Formula	Symmetry	Theory	E$_{form}$ [eV per atom]	lab value
Li$_5$Nb$_8$O$_{16}$	P$\bar{3}$m1, no. 164	DFT (r2SCAN)	-2.58	-
La$_3$Sb$_2$Se$_3$	I4/mmm, no. 139	DFT (r2SCAN)	-1.89	-
Ca4IrIn	F-43m	DFT (r2SCAN)	-0.39	-
Cu$_3$Al$_{15}$TeS$_{23}$	P1, no. 1	r²SCAN+rVV10	-1.13	-
RbTm$_5$TeS$_7$	Cm, no. 8	r²SCAN+rVV10	-2.25	-
Y$_2$Si$_3$O$_3$N$_4$	P2$_1$, no. 4	DFT (r2SCAN)	-2.36	-
NdAlO$_3$	R$\bar{3}$c, no. 167	hybrid DFT (HSE06)	-3.40	formation enthalpy = -1794.1 kJ/mol (perovskite, 298 K)
SrGeN$_2$	P2$_1$/c, no. 14	DFT (r2SCAN)	-0.70	-
ThGeO4	I41/amd	hybrid DFT (HSE06)	-2.90	-
CsBa$_6$Zr$_7$O$_{21}$	P6$_3$/mmc, no. 194	DFT (r2SCAN)	-3.43	-
Sb$_2$O$_5$	C2/c, no. 15	hybrid DFT (HSE06)	-1.21	formation enthalpy = -971.9 kJ/mol (298 K, Barin thermochemical tables)
MnSnSi2O6	C2/c	r²SCAN+U	-2.52	-
Hg$_{14}$CdTe$_{15}$	Pm, no. 6	r²SCAN+rVV10	-0.14	-
Yb$_2$ScTaO$_6$	R3, no. 146	DFT (r2SCAN)	-3.45	-
Cu3Sc2AlO6	P6322	DFT (r2SCAN)	-2.46	-
HfS	Fm$\bar{3}$m, no. 225	DFT (r2SCAN)	-1.24	-
CsSc$_2$PaS$_4$	R$\bar{3}$m, no. 166	DFT (r2SCAN)	-1.93	-
Cu$_2$VI$_5$	Pm, no. 6	DFT (r2SCAN)	-0.46	-
ordered Sn$_{0.0625}$Si$_{0.9375}$	F$\bar{4}$3m, no. 216	DFT (r2SCAN)	0.05	-
ordered ZnIn$_{1.25}$Ga$_{0.75}$S$_4$	R$\bar{3}$m, no. 166	DFT (r2SCAN)	-0.79	-
AgCO$_2$	P2$_1$/c, no. 14	r²SCAN+rVV10	-0.86	formation enthalpy = -669 kJ/mol for Ag2C2O4
Sn$_{32}$GeS$_7$F$_{48}$	R3, no. 146	DFT (r2SCAN)	-1.98	-
CaNiAs$_2$	Cmcm, no. 63	DFT (r2SCAN)	-0.76	-
TiGe$_2$F$_8$	C2/m, no. 12	r²SCAN+U+rVV10	-2.81	-